PET-OMAD-S (machine-learned potential) gives orthorhombic In₈GaBi₂ (Immm, No. 71) a bulk modulus of 41 GPa. MACE-MPA-0 (machine-learned potential) predicts that triclinic KRb₂SnPbCl₈ (P1̄, No. 2) has a bulk modulus of 7 GPa. EAM (force field) predicts that tetragonal Zr₂TiNi (P4mm, No. 99) (remark: doubtful: it relaxed to a cell whose proportions differ from the given one's by over 8%) has a bulk modulus of 110 GPa. DFT (PBEsol) predicts that tetragonal RhPd₄Ni₄ (I4/mmm, No. 139) has a bulk modulus of 214 GPa. HSE06 hybrid DFT gives orthorhombic ordered In₀.₅Al₀.₅P₀.₂₅Sb₀.₇₅ (Cmm2, No. 35) a bulk modulus of 56 GPa. SOGGA gives SbTeSe (P-1) (remark: doubtful: the k-mesh, or the interpolation on it, may be too coarse) a bulk modulus of 33 GPa. PET-OMat-S (machine-learned potential) gives Sc5PtAu4 (P4/mmm) a bulk modulus of 106 GPa. r2SCAN meta-GGA predicts that monoclinic MgTl₂SiTeSe₃ (Cm, No. 8) has a bulk modulus of 23 GPa. GFN1-xTB (tight binding) predicts that orthorhombic ordered Sn₀.₆Ge₀.₄ (Imma, No. 74) has a bulk modulus of 64 GPa. r2SCAN meta-GGA gives tetragonal CuAgO₂ (I4₁22, No. 98) a bulk modulus of 141 GPa. Experiment gives CuAgO2 (C2/m) a bulk modulus of 118.2 GPa (high-pressure X-ray powder diffraction to 36 GPa). PET-OMAD-S (machine-learned potential) predicts that Na2LaSbTe4 (P2/m) has a bulk modulus of 31 GPa. MACE-MPA-0 (machine-learned potential) gives monoclinic HfW₃C₄ (C2/m, No. 12) a bulk modulus of 279 GPa. EAM (force field) gives Ti8CuNi2Pt (I4/mmm) a bulk modulus of 120 GPa. MACE-MPA-0 (machine-learned potential) predicts that tetragonal NbRu₃Co₂Al₄ (P4mm, No. 99) has a bulk modulus of 188 GPa. MACE-MPA-0 (machine-learned potential) predicts that monoclinic Fe₂RuCo₅Ni₂ (Cm, No. 8) has a bulk modulus of 181 GPa. DFT (PBEsol) predicts that tetragonal Ni₉GeSb₂ (P4/mmm, No. 123) has a bulk modulus of 201 GPa. DFT (PBEsol) gives tetragonal CaCo₄In₆ (I4̄2m, No. 121) a bulk modulus of 89 GPa. DFT (PBEsol) predicts that Sr7Ca3 (C2/m) has a bulk modulus of 14 GPa. PET-OMat-S (machine-learned potential) gives tetragonal LiInMn₄Rh₆ (I4/mmm, No. 139) a bulk modulus of 146 GPa. DFT (PBEsol) predicts that trigonal Mo₂PtC (P3̄m1, No. 164) has a bulk modulus of 293 GPa. DFT (PBEsol) predicts that tetragonal ordered AlP₀.₅As₀.₅ (I4̄2d, No. 122) has a bulk modulus of 79 GPa. DFT (PBEsol) gives monoclinic In₅GaSb₆ (C2, No. 5) a bulk modulus of 44 GPa. PET-OMat-S (machine-learned potential) predicts that orthorhombic AgInHfS₃ (Cmcm, No. 63) has a bulk modulus of 47 GPa. EAM (force field) gives orthorhombic Fe₅AgPt₃Ni (Pmm2, No. 25) a bulk modulus of 169 GPa.